First-principles data

The (100) surface of BaNd2CoO5 (Immm) (3.7 Å film) was studied in DFT (r2SCAN), where its largest spin moment on one atom equals 2.871 μB.
VHf₂NaF₁₁ (C2/m) was studied in DFT (PBEsol), where its largest spin moment on one atom equals 2.336 μB.
double perovskite CoCa₂TeO₆ was studied in DFT (PBEsol), where its largest spin moment on one atom equals 2.495 μB. Experiment gives it an ordered moment of 2.37 μB (for Co, at 2.2 K, by neutron diffraction, on a powder).
Within AK13, silicon incorporated on the oxygen sublattice (6-fold site) in orthorhombic NbKO₃ (1 in 18) (remark: doubtful: differences from other cells or methods may come from unequal k-meshes, smearings or other settings) is found to have a largest spin moment on one atom of 0.596 μB.
A neutral gadolinium vacancy defect in InCu₄Gd (F4̄3m) (24-atom cell) was studied in hybrid DFT (HSE06) (remark: doubtful), where its largest spin moment on one atom equals 6.907 μB.
Within hybrid DFT (HSE06), PaCl₄ (I4₁/amd) is found to have a largest spin moment on one atom of 1.019 μB.
Within hybrid DFT (HSE06), the (11-20) surface of RbErO2 (R-3m) (3.4 Å film) is found to have a largest spin moment on one atom of 2.956 μB.
Within r2SCAN+D3(BJ), blossite (V₂Cu₂O₇) (remark: not the ground state) is found to have a largest spin moment on one atom of 0.677 μB. In experiments on it, the ordered moment is 0.93 μB (for Cu, neutron diffraction).